{"compound": "AlSb", "space_group": "P3m1", "system": "Zn substituting for Al, 1 in 18", "method": "PBEsol", "calculated widest gap near the Fermi level [eV]": 0.902, "calculated gap between filled and empty levels [eV]": 0.000, "experimental value": "undoped AlSb (F-43m): band gap = 1.65 eV (indirect)"}
{"compound": "tetragonal ZrHfSi2O8", "space_group": "I-4m2, No. 119", "method": "PBE", "calculated widest gap near the Fermi level [eV]": 4.686, "calculated gap between filled and empty levels [eV]": 4.686}
{"compound": "trigonal VMg2Br6", "space_group": "P-31m, No. 162", "method": "r2SCAN", "calculated widest gap near the Fermi level [eV]": 2.094, "calculated gap between filled and empty levels [eV]": 2.094}
{"compound": "monoclinic AlGa2In2As5", "space_group": "Cm, No. 8", "method": "PBE0", "calculated widest gap near the Fermi level [eV]": 1.190, "calculated gap between filled and empty levels [eV]": 1.190}
{"compound": "cubic aluminum arsenide", "system": "Zn atom occupying an Al lattice site (ZnAl), 1 of 16 replaced", "method": "revPBE", "calculated widest gap near the Fermi level [eV]": 1.457, "calculated gap between filled and empty levels [eV]": 0.000, "experimental value": "undoped AlAs (zincblende, F-43m): band gap = 2.15 eV (298 K)"}
{"compound": "tetragonal YSi2TaO8", "space_group": "I-4m2, No. 119", "method": "HSEsol", "calculated widest gap near the Fermi level [eV]": 5.085, "calculated gap between filled and empty levels [eV]": 5.085}
{"compound": "orthorhombic lithium tetrabromoaluminate (LiAlBr4)", "space_group": "Cmmm, No. 65", "method": "HSE06", "calculated widest gap near the Fermi level [eV]": 3.718, "calculated gap between filled and empty levels [eV]": 3.718}
{"compound": "trigonal AlGaN2", "space_group": "P3m1, No. 156", "system": "neutral Ga-site vacancy (VGa) (site 2 of 2), cell size N_atoms = 32", "method": "HSEsol", "remark": "doubtful", "calculated widest gap near the Fermi level [eV]": 1.002}
{"compound": "In2GeSiO7", "space_group": "Cm", "system": "Cl substituting for O (site 4 of 5), 1 in 21", "method": "LDA", "calculated widest gap near the Fermi level [eV]": 1.940, "calculated gap between filled and empty levels [eV]": 0.000}
{"compound": "ZrTi3O8", "space_group": "P2", "system": "P substituting for O (site 3 of 4), 1 in 16", "method": "B3LYP", "calculated widest gap near the Fermi level [eV]": 1.159, "calculated gap between filled and empty levels [eV]": 0.948, "net spin moment of the cell [μB]": 1, "largest spin moment on one atom [μB]": 0.369}
{"compound": "GaAl2N3", "space_group": "P3m1", "system": "neutral N vacancy (next to 1 Al and 3 Ga), 24-atom cell", "method": "LDA", "calculated widest gap near the Fermi level [eV]": 1.731, "calculated gap between filled and empty levels [eV]": 0.000, "experimental value": "GaAl2N3 (alloy, P63mc): band gap = 4.87 eV (film, optical transmittance and reflectance)"}
{"compound": "KNaSb2O6", "space_group": "R3", "system": "neutral Sb vacancy (site 1 of 2), 30-atom cell", "method": "PBE", "calculated widest gap near the Fermi level [eV]": 1.378, "calculated gap between filled and empty levels [eV]": 0.194}